Ti2PdN (R-3m), (11-20) surface, 4.4 Å film; DFT (PBEsol); computed band gap: 0.00 eV
rhombohedral PtNi$_6$ intermetallic (#148); r2SCAN+rVV10; computed band gap: 0.00 eV
tetragonal barium calcium antimonide BaCaSb (#129), (001) surface, film 17.6 angstroms in thickness; DFT (PBEsol); computed band gap: 0.00 eV
monoclinic lithium vanadium fluoride LiVF$_6$ (#12); HISS; computed band gap: 5.83 eV
RbSc5Te8 (C2/m); M06-HF; computed band gap: 5.86 eV
orthorhombic Ag$_3$ClF$_5$ (#44); SCAN+rVV10; computed band gap: 0.00 eV
tetragonal barium lanthanum oxide Ba$_4$LaO$_5$ (#79), (100) surface, film 17.1 angstroms in thickness; HSEsol; computed band gap: 0.00 eV
tetragonal CaZn$_2$Al$_2$ intermetallic (#129); HSE06 hybrid DFT; computed band gap: 0.00 eV
tetragonal zinc telluride (#136); DFT-LDA; computed band gap: 1.06 eV [experiment: ZnTe (F-43m): band gap = 2.26 eV]
tetragonal Cs$_2$CdGeS$_4$ (#82); DSH; computed band gap: 4.06 eV
orthorhombic Ga$_5$P$_3$Sb$_2$ (#44), (010) surface, film 10.1 angstroms in thickness; DFT (PBEsol); computed band gap: 0.40 eV
monoclinic Sr$_2$GeAs$_2$ (#14); HSE06 hybrid DFT; computed band gap: 0.96 eV